Task: estimate the MACE-MPA-0 (machine-learned potential) result for FePtNi₂ [C2/m, monoclinic].
Answer: volume 12.6 Å³ per atom

Task: estimate the DFT (PBEsol) result for TiSn₃S₄Se₄ [Cm, monoclinic] (uniaxial strain ε = +3% along [100]).
Answer: volume 24.3 Å³ per atom

Task: estimate the DFT (PBEsol) result for Sr₂ZrPbO₆ [P4mm, tetragonal].
Answer: density 6.397 g/cm³, mean distance to the nearest neighbour 2.180 Å, lattice constant a 4.159 Å, lattice constant c 8.548 Å and shortest distance from Pb to another atom 2.112 Å

Q: What does DFT (PBEsol) give for HfSiC₂ [P6₃mc, hexagonal]?
A: The calculated band gap is 1.01 eV.

Task: estimate the SCAN result for a two-dimensional (2D) nanosheet of ordered W₀.₅Mo₀.₅S₂.
Answer: electron affinity 4.32 eV

Task: estimate the DFT (PBEsol) result for CuLi₂Sb [Fm3̄m, cubic] (cell parameters taken from NaLi₂Sb).
Answer: magnetic moment 0.00 μB per atom

Task: estimate the LAK result for ZnP4 [P41212] (+2.4% uniaxial strain along [100]) (remark: doubtful).
Answer: electron effective mass 0.66 electron masses

Task: estimate the DFT (PBEsol) result for ordered Mg₀.₅Zn₀.₅O [P3m1, trigonal].
Answer: lattice constant a 3.230 Å, lattice constant c 15.78 Å, density 4.252 g/cm³, mean distance to the nearest neighbour 1.973 Å, shortest distance from Zn to its first shell of neighbours 1.972 Å and longest distance from Zn to its first shell of neighbours 1.982 Å

Task: estimate the DFT (PBEsol) result for NbP [I41md] (+0.5% biaxial strain in the (100) plane).
Answer: lowest optical phonon at the zone centre (negative if imaginary) 183.6 cm⁻¹

Q: What does DFT-LDA give for Mn₂As [P4/nmm, tetragonal] (moments aligned ferromagnetically) (remark: doubtful: it includes the strain energy of another functional's geometry)?
A: The formation energy is -0.15 eV per atom.

Task: estimate the DFT (PBEsol) result for ordered PbGe₀.₂₅Sn₀.₇₅ [P2, monoclinic] (uniaxial strain ε = -1% along [001]).
Answer: density of states within about 0.2 eV of the Fermi level 0.173 states/eV per atom, energy relative to the unstrained cell 0.397 meV/atom and uniaxial stress, positive in tension -0.311 GPa

Q: What does r2SCAN meta-GGA give for CrFePtNi [Pmm2, orthorhombic]?
A: The magnetic moment is 0.01 μB per atom.

Q: What does SevenNet-l3i5 (machine-learned potential) give for MoReC2S2 [P2/m]?
A: The volume is 14.5 Å³ per atom.

Experimentally, Sb2Se3 (Pnma) has a = 11.68, b = 3.98, c = 11.58 Å (diffraction, on the paper's own axes). Experimentally, unstrained Sb2Se3 (Pnma) has a density of 5.81 g/cm³ (300 K).
Q: What does PBE+D3(BJ) give for Sb₂Se₃ [Pnma, orthorhombic] (+1.5% equibiaxial strain in (100))?
A: The lattice constant a is 11.53 Å, the lattice constant b is 4.049 Å, the lattice constant c is 11.48 Å, the density is 5.955 g/cm³, the mean distance to the nearest neighbour is 2.688 Å and the shortest distance from Sb to its first shell of neighbours is 2.634 Å.

Q: What does DFT (PBEsol) give for BaCaCr2O6 [P4/mmm] (spins alternating (001) planes)?
A: The volume is 11.0 Å³ per atom.

Q: What does DFT (PBE) give for InCu₂BiSb₂ [R3m, rhombohedral]?
A: The density is 7.915 g/cm³, the mean distance to the nearest neighbour is 2.772 Å, the lattice constant a is 4.486 Å, the lattice constant c is 25.08 Å and the mean distance from the Cu site to its first shell of neighbours is 2.837 Å.

Task: estimate the DFT (PBEsol) result for ordered W₀.₈Mo₀.₂N [P6̄m2, hexagonal] (-2% equibiaxial strain in (0001)).
Answer: volume 9.8 Å³ per atom

Task: estimate the PET-OMat-S (machine-learned potential) result for KCo2Hg9 [P6/mmm] (remark: without LO-TO splitting).
Answer: highest zone-center phonon 198 cm⁻¹

Q: What does DFT (PBE) give for Ag2GaAlS4 [Aem2]?
A: The formation energy is -0.58 eV per atom.

Q: What does DFT (PBE) give for LaNi5Sn [P63/mmc]?
A: The volume is 15.0 Å³ per atom.

In the lab, CuAlO2 (R-3m) shows a bulk modulus of 200 GPa (high-pressure X-ray diffraction).
Task: estimate the MACE-MPA-0 (machine-learned potential) result for 2H delafossite CuAlO₂.
Answer: bulk modulus 168 GPa

Task: estimate the DFT-LDA result for Sc₈AlInN₁₀ [P2/m, monoclinic] (+3% equibiaxial strain in (001)).
Answer: longest distance from In to its first shell of neighbours 2.288 Å and strain normal to the (001) plane -1.474 %

In experiments on Sr2PbO4 (Pbam), a = 6.155, b = 10.06, c = 3.498 Å (diffraction, on the paper's own axes).
Q: What does DFT (PBEsol) give for Sr₂PbO₄ [Pbam, orthorhombic] (uniaxial strain ε = -1.5% along [100])?
A: The lattice constant a is 6.058 Å, the lattice constant b is 10.17 Å, the lattice constant c is 3.513 Å, the density is 6.853 g/cm³, the mean distance to the nearest neighbour is 2.275 Å and the shortest distance from Pb to its first shell of neighbours is 2.129 Å.

Q: What does DFT (PBE) give for Pd5AuSn2 [Pmm2] (at 2.5 GPa)?
A: The calculated band gap is 0.00 eV.

As measured, unstrained ZnS (8-layer polytype, P63mc) has a volume of 19.71 Å³/atom (diffraction).
Task: estimate the Stillinger-Weber (force field) result for 24R-ZnS (uniaxial strain ε = -1% along [0001]).
Answer: volume 19.7 Å³ per atom

Task: estimate the PET-OMat-S (machine-learned potential) result for Ca2Cu6P5 [I4/mmm] (+2% biaxial strain in the (001) plane).
Answer: energy relative to the unstrained cell 5.074 meV/atom and mean in-plane stress, positive in tension 2.608 GPa

Task: estimate the PBE0 result for Cu₂InGaO₄ [P2/m, monoclinic].
Answer: calculated band gap 2.73 eV

Task: estimate the DFT (PBEsol) result for BaSnNb₂O₆ [P4/mmm, tetragonal].
Answer: density 6.740 g/cm³, mean distance to the nearest neighbour 2.186 Å, lattice constant a 4.049 Å, lattice constant c 8.084 Å and mean distance from the Ba site to its 12 nearest neighbours 2.871 Å

Q: What does r2SCAN meta-GGA give for Nb2MoRu9 [P4/mmm] (-1.5% biaxial strain in the (110) plane)?
A: The calculated band gap is 0.00 eV.

Task: estimate the PBEsol+U result for chalcopyrite ZnSiAs2 [I-42d] (-1% biaxial strain in the (100) plane).
Answer: hole mass (harmonic mean over directions) 0.168 m_e, energy relative to the unstrained cell 1.680 meV/atom and mean in-plane stress, positive in tension -1.228 GPa

Experiment gives Ni (fcc, Fm-3m) an ordered moment of 0.6 μB (for Ni, 0 K, neutron diffraction).
Q: What does DFT (PBE) give for Ni (moments aligned ferromagnetically)?
A: The density of states within about 0.4 eV of the Fermi level is 1.523 states/eV per atom, the spin polarisation near the Fermi level is -69.88 % and the largest spin moment on one atom is 0.718 μB.

Task: estimate the EAM (force field) result for purple plague (AuAl₂) (remark: without LO-TO splitting).
Answer: highest zone-center phonon 191 cm⁻¹